Benchmark for Ag3PS4 (Pmn21)

Volume: expt.: 21.32 Å³/atom (diffraction) | calculated: HSE06 21.99 Å³/atom; PET-OMAD-S (machine-learned potential) 20.47 Å³/atom; r²SCAN+D3(BJ)-ATM 20.97 Å³/atom; LDA 19.84 Å³/atom; r²SCAN 21.47 Å³/atom; MACE-MPA-0 (machine-learned potential) 22.22 Å³/atom; SevenNet-0 (machine-learned potential) 22.24 Å³/atom; SevenNet-l3i5+D3(BJ) (machine-learned potential) 21.06 Å³/atom; PET-OMat-S (machine-learned potential) 21.92 Å³/atom; PET-OMat-S+D3(BJ) (machine-learned potential) 20.59 Å³/atom; r²SCANh 21.53 Å³/atom; HISS 21.85 Å³/atom; the RPA on the volume (on r²SCAN's orbitals) 21.19 Å³/atom; PBEsol 20.62 Å³/atom
Band gap: expt.: 2.43 eV (optical gap, at room temperature, by diffuse reflectance) | calculated: GW (G₀W₀@r²SCAN) 2.16 eV; B3LYP 2.59 eV; HSE06 2.25 eV; PBE+D3 1.07 eV; PBE0 3.01 eV; EV93 1.63 eV; rSCAN 1.46 eV; LDA 0.99 eV; vdW-DF3-opt1 0.93 eV; PBE 1.12 eV; r²SCAN 1.52 eV; r²SCAN+rVV10 1.60 eV; PBEsol+D3 1.23 eV; PBEsol 0.98 eV